First-principles data

Sc2NiAl4Ge2 in I4/mmm was studied in PET-OMat-S (machine-learned potential), where its volume equals 17.2 Å^3/atom.
GaNb in Pnma was studied in MS0 (remark: doubtful: it includes the strain energy of another functional's geometry), where its heat of formation equals -0.41 eV per atom.
Within DFT (PBEsol), Rh in Im$\bar{3}$m is found to have a ⟨v$_{F}$⟩ of 3.415 10⁵ m/s, a DOS spin polarization near E$_{F}$ of -28.94 % and an E − E$_{fcc}$ of 383.9 meV per atom.
FeGeNi$_{2}$ in Fm$\bar{3}$m was studied in SevenNet-0 (machine-learned potential), where its C11 equals 157.4 GPa, its C12 equals 185.3 GPa and its C44 equals 28.33 GPa.
Al$_{2}$GaPd$_{3}$Zr$_{3}$ in Amm2 was studied in MACE-MPA-0 (machine-learned potential) (remark: doubtful: it relaxed to a cell whose proportions differ from the given one's by over 8%), where its heat of formation equals -0.76 eV per atom.
Within DD-r2SCANH+SOC, Br$_{4}$C in I$\bar{4}$2m is found to have a calculated min. direct gap of 5.970 eV and a median energy of optical excitations of 12.84 eV.
Ba2ScC4 in I4/mmm was studied in SevenNet-l3i5 (machine-learned potential), where its C44 equals 5.40 GPa and its Poisson's ratio ν$_{H}$ in the Hill approximation equals 0.334.
Within PET-MAD-S 1.6 (machine-learned potential), PtAgF6 in R-3 (+3% uniaxial strain along [1-100]) is found to have a volume of 13.8 Å^3/atom.
TaFeNi2 in P4/mmm was studied in DFT (r2SCAN), where its total magnetic moment per atom equals 0.23 Bohr magnetons per atom.
Within DFT (r2SCAN), Au9In3Bi2Sb in R3 (at 2 GPa) is found to have a calculated band gap E$_{g}$ of 0.00 eV.
Hf$_{2}$N$_{4}$Nb$_{3}$ in P$\bar{3}$m1 was studied in WC, where its density of states within about 0.2 eV of the Fermi energy equals 0.333 states/eV per atom.
IOY in R$\bar{3}$m was studied in r2SCAN+D3(BJ), where its directionally averaged hole effective mass (harmonic mean) equals 0.711 mₑ, its Voigt–Reuss–Hill shear modulus equals 20.85 GPa, its Young's modulus (Voigt–Reuss–Hill average) equals 52.96 GPa, its C11 equals 115.2 GPa and its C12 equals 36.26 GPa.
Within r2SCAN+D3(BJ), C$_{24}$H$_{14}$N$_{2}$O$_{2}$Se$_{2}$ in P2$_{1}$/c is found to have a heat of formation of -0.05 eV per atom.
Within MACE-MPA-0 (machine-learned potential), Al$_{4}$As$_{2}$GaInP$_{4}$ in Cm ([001] axis strained uniaxially by +1.5%) is found to have an E$_{strain}$ of 1.640 meV per atom and an axial stress under uniaxial loading (tensile positive) of 1.562 GPa.
FeV$_{2}$ in P$\bar{3}$m1 (keeping the V$_{2}$Ru lattice) was studied in DFT (r2SCAN) (remark: doubtful), where its calculated band gap E$_{g}$ equals 0.00 eV.
Within DFT (PBEsol), Cd$_{2}$Mg$_{6}$S$_{5}$Te$_{3}$ in P3m1 (+1% biaxial strain in (0001), no Poisson relaxation) is found to have a calculated band gap E$_{g}$ of 0.53 eV.
F$_{6}$K$_{2}$LaNa in I4/m (biaxially strained by -0.75% in the (001) plane) was studied in DFT (r2SCAN), where its effective mass of electrons equals 0.57 mₑ.
Al$_{7}$Cu$_{5}$ in Amm2 was studied in MACE-MPA-0 (machine-learned potential), where its Voigt–Reuss–Hill shear modulus equals 30.88 GPa, its Young's modulus (Voigt–Reuss–Hill average) equals 84.12 GPa, its Poisson's ratio ν$_{H}$ in the Hill approximation equals 0.362, its longitudinal sound speed in the polycrystalline material equals 5.353 km s⁻¹, its transverse sound velocity v$_{t}$ of the polycrystalline aggregate equals 2.490 km s⁻¹ and its Debye characteristic temperature from elastic data equals 345.7 K.
Within hybrid DFT (HSE06), GaInS$_{3}$ in P6$_{1}$ (at 4.5 GPa) is found to have a calculated band gap E$_{g}$ of 3.41 eV. When GaInS3 (P61) at ambient pressure is measured, the band gap is 2.73 eV (imaging spectroscopic ellipsometry).
S$_{6}$SeTeZn$_{8}$ in Pm was studied in DFT (PBEsol), where its onset of the high-absorption region (α ≥ 10/μm) equals 3.353 eV, its spectral reflectance at 589 nm equals 24.18 %, its real part of the complex refractive index at 589 nm equals 2.932, its extinction coefficient at 589 nm equals 0.081, its real part of the complex refractive index at 193 nm equals 2.173 and its extinction coefficient at 193 nm equals 2.239.
LaOTe in Cmce was studied in r2SCAN+rVV10 (remark: doubtful: it includes the strain energy of another functional's geometry), where its heat of formation equals -2.67 eV per atom.
Co$_{4}$CuTa in F$\bar{4}$3m (biaxially strained by +4.5% in the (001) plane) was studied in DFT (PBEsol), where its density of states within about 0.2 eV of the Fermi energy equals 1.341 states/eV per atom, its DOS spin polarization near E$_{F}$ equals -54.37 %, its maximum local spin moment equals 0.881 μ_B, its magnetocrystalline anisotropy energy (positive for an easy axis) equals 0.046 meV per atom, its magnetocrystalline anisotropy energy density (positive for an easy axis) equals 0.608 MJ/m³ and its orbital magnetic moment of the most magnetic element equals 0.069 μ_B.
Within mBEEF, MoPt$_{3}$Si$_{5}$ in P3m1 is found to have a volume of 15.9 Å^3/atom.
post-perovskite MgGeO3 in Cmcm (+1% biaxial strain in the (001) plane, other dimensions held) was studied in DFT (r2SCAN) (remark: doubtful), where its directionally averaged hole effective mass (harmonic mean) equals 1.661 mₑ.
Within DFT (PBEsol), Al$_{3}$Cu$_{2}$Zn in P4/mmm is found to have a density of states within about 0.2 eV of the Fermi energy of 0.280 states/eV per atom.
Within optPBE-vdW, Br$_{3}$Mn in R$\bar{3}$ (FM) is found to have a volume of 28.4 Å^3/atom.
Zr3MoCo2Cu2 in P4mm (on the lattice of Ti3MoCo2Cu2) was studied in DFT (r2SCAN), where its C33 equals 329.2 GPa, its C44 equals 101.6 GPa, its Poisson's ratio ν$_{H}$ in the Hill approximation equals 0.382, its longitudinal sound speed in the polycrystalline material equals 6.222 km s⁻¹, its transverse sound velocity v$_{t}$ of the polycrystalline aggregate equals 2.720 km s⁻¹ and its Debye characteristic temperature from elastic data equals 385.0 K.
ISbSr$_{2}$ in R$\bar{3}$m was studied in PET-OMat-S (machine-learned potential) (remark: without LO-TO splitting), where its highest optical phonon frequency at Γ equals 130 cm⁻¹.
Within r2SCAN-L, KNbO$_{3}$ in Amm2 (+1.5% shear, axes [001] and [100]) is found to have an E$_{strain}$ of 0.636 meV per atom and a shear stress component of 1.185 GPa.
C$_{10}$H$_{6}$S$_{2}$ in P$\bar{1}$ (at 4 GPa) was studied in r2SCAN+D3(BJ) (remark: without LO-TO splitting), where its highest optical phonon frequency at Γ equals 3291 cm⁻¹.
Within DFT (PBEsol), CoIrMo$_{2}$ in P4/mmm is found to have a volume of 13.6 Å^3/atom.
Within DFT (PBEsol), B1 InP is found to have a calculated band gap E$_{g}$ of 0.00 eV. In experiments on InP (sphalerite, F-43m), the band gap is 1.35 eV (at Γ).